Calculated properties

Na2PtH4 (I4/mmm) was studied in GGA-PBEsol, where its ⟨ε$_{∞}$⟩ equals 3.571, its directionally averaged long-wavelength refractive index equals 1.890 and its optical birefringence (extraordinary minus ordinary) equals -0.043. Nowotny–Juza lithium zinc arsenide was studied in LDA (remark: doubtful), where its ⟨ε$_{∞}$⟩ equals 12.66 and its directionally averaged long-wavelength refractive index equals 3.558. Within GGA-PBEsol, CsRbO2 (Imm2) is found to have a ⟨ε$_{∞}$⟩ of 3.039 and a directionally averaged long-wavelength refractive index of 1.743. half-Heusler HfPtGe (F$\bar{4}$3m, #216) was studied in AM05, where its ⟨ε$_{∞}$⟩ equals 16.73, its directionally averaged long-wavelength refractive index equals 4.090 and its optical birefringence (extraordinary minus ordinary) equals 0.000. ordered CsI$_{0.75}$Br$_{0.25}$ (Im$\bar{3}$m, #229) was studied in GGA-PBE, where its ⟨ε$_{∞}$⟩ equals 3.123, its directionally averaged long-wavelength refractive index equals 1.767 and its optical birefringence (extraordinary minus ordinary) equals 0.000. Ce$_{2}$SnSiO$_{8}$ (I$\bar{4}$m2, #119) was studied in GGA-PBE, where its ⟨ε$_{∞}$⟩ equals 6.300. Within GGA-PBEsol, YGaAlN$_{3}$ (P2$_{1}$, #4) is found to have a ⟨ε$_{∞}$⟩ of 5.871 and a directionally averaged long-wavelength refractive index of 2.423. Within GGA-PBE, CsKSn4Cl10 (I422) is found to have a ⟨ε$_{∞}$⟩ of 3.745, a directionally averaged long-wavelength refractive index of 1.935 and an optical birefringence (extraordinary minus ordinary) of -0.274. Within GGA-PBE, ordered Sc$_{0.5}$Al$_{0.5}$N (P$\bar{4}$m2, #115) is found to have a ⟨ε$_{∞}$⟩ of 5.919, a directionally averaged long-wavelength refractive index of 2.433 and an optical birefringence (extraordinary minus ordinary) of 0.039. Within GGA-PBEsol, BPSO3 (P1) is found to have a ⟨ε$_{∞}$⟩ of 3.428 and a directionally averaged long-wavelength refractive index of 1.851. ordered BeI$_{1.5}$Br$_{0.5}$ (Cm, #8) was studied in PBE+D3(BJ), where its ⟨ε$_{∞}$⟩ equals 3.683 and its directionally averaged long-wavelength refractive index equals 1.919. Ti$_{2}$GeSiO$_{8}$ (C2, #5) was studied in r2SCAN+D3(BJ)-ATM, where its ⟨ε$_{∞}$⟩ equals 2.566 and its directionally averaged long-wavelength refractive index equals 1.602. Within GGA-PBE, Sr2ZrTiO6 (Fm-3m) is found to have a ⟨ε$_{∞}$⟩ of 5.305, a directionally averaged long-wavelength refractive index of 2.303 and an optical birefringence (extraordinary minus ordinary) of 0.000. wurtzite boron arsenide was studied in r²SCAN, where its ⟨ε$_{∞}$⟩ equals 9.153 and its directionally averaged long-wavelength refractive index equals 3.025. In the lab, BAs (zincblende, F-43m) shows a refractive index of 3.29 (298 K). Within GGA-PBEsol, ordered Na$_{2}$Se$_{0.5}$S$_{0.5}$ (P4/mmm, #123) is found to have a ⟨ε$_{∞}$⟩ of 3.764, a directionally averaged long-wavelength refractive index of 1.940 and an optical birefringence (extraordinary minus ordinary) of 0.000. Within GGA-PBEsol, NaLiTaNbO$_{6}$ (R3, #146) is found to have a ⟨ε$_{∞}$⟩ of 5.285, a directionally averaged long-wavelength refractive index of 2.299 and an optical birefringence (extraordinary minus ordinary) of -0.017. Within GGA-PBE, ordered In$_{0.5}$Al$_{1.5}$O$_{3}$ (R3, #146) is found to have a ⟨ε$_{∞}$⟩ of 3.701. Within GGA-PBE, Mg$_{2}$HfTiO$_{6}$ (R3m, #160) is found to have a ⟨ε$_{∞}$⟩ of 4.466. ordered Si$_{0.5}$Ge$_{0.5}$C (Cm, #8) was studied in GGA-PBEsol, where its ⟨ε$_{∞}$⟩ equals 7.619 and its directionally averaged long-wavelength refractive index equals 2.760. Within GGA-PBEsol, KRbSn$_{2}$O$_{3}$ (R$\bar{3}$m, #166) (remark: doubtful) is found to have a ⟨ε$_{∞}$⟩ of 5.271 and a directionally averaged long-wavelength refractive index of 2.296. Within GGA-PBE, Ba$_{2}$H$_{3}$NO$_{6}$ (P$\bar{6}$2m, #189) is found to have a ⟨ε$_{∞}$⟩ of 2.835. HT-clinoenstatite magnesium metasilicate was studied in GGA-PBEsol, where its ⟨ε$_{∞}$⟩ equals 2.824 and its directionally averaged long-wavelength refractive index equals 1.681. Experiment gives MgSiO3 (Pbca) an electronic permittivity of 2.76 (along a, 60 K, polarised infrared reflectance). Experiment gives MgSiO3 (clinoenstatite) a refractive index of 1.654 (at 589 nm, single value for biaxial crystal). ilmenite-type cadmium metastannate was studied in GGA-PBEsol (remark: doubtful), where its ⟨ε$_{∞}$⟩ equals 4.972 and its directionally averaged long-wavelength refractive index equals 2.230. CsCaBrCl$_{2}$ (P4/mmm, #123) was studied in GGA-PBE, where its ⟨ε$_{∞}$⟩ equals 2.793, its directionally averaged long-wavelength refractive index equals 1.671 and its optical birefringence (extraordinary minus ordinary) equals 0.013. SnGeSi$_{10}$ (Cm, #8) was studied in GGA-PBE (remark: doubtful), where its ⟨ε$_{∞}$⟩ equals 14.15 and its directionally averaged long-wavelength refractive index equals 3.762. Within GGA-PBEsol, BaSrTi$_{2}$O$_{6}$ (BST50) (Pmm2, #25) is found to have a ⟨ε$_{∞}$⟩ of 6.214 and a directionally averaged long-wavelength refractive index of 2.493. Measurements on Ba0.5Sr0.5TiO3 (alloy, Pm-3m) find an electronic permittivity of 5.48 (298 K, square of refractive index, film deposited at 50% OMR, refractive index squared) and a refractive index of 2.37 (film, at 600 nm, 298 K). β-gallium nitride was studied in PBEsol+D3(BJ)-ATM, where its ⟨ε$_{∞}$⟩ equals 5.923. Experiment gives it an electronic permittivity of 5.35 (zinc blende, single crystal, 300 K). Within r2SCAN+D3(BJ), AsF$_{5}$ (arsenic pentafluoride) (I4/m, #87) is found to have a ⟨ε$_{∞}$⟩ of 2.014, a directionally averaged long-wavelength refractive index of 1.419 and an optical birefringence (extraordinary minus ordinary) of 0.077. B$_{4}$PN$_{3}$ (P$\bar{4}$3m, #215) was studied in GGA-PBE, where its ⟨ε$_{∞}$⟩ equals 6.098. Within GGA-PBE, AlGa$_{2}$N$_{3}$ (Cmc2$_{1}$, #36) is found to have a ⟨ε$_{∞}$⟩ of 5.391 and a directionally averaged long-wavelength refractive index of 2.322. Within GGA-PBEsol, ordered Sc$_{0.5}$Ga$_{0.5}$N (C2/m, #12) is found to have a ⟨ε$_{∞}$⟩ of 8.983 and a directionally averaged long-wavelength refractive index of 2.997. Li8S3O (Pm-3m) was studied in r²SCAN, where its ⟨ε$_{∞}$⟩ equals 3.533.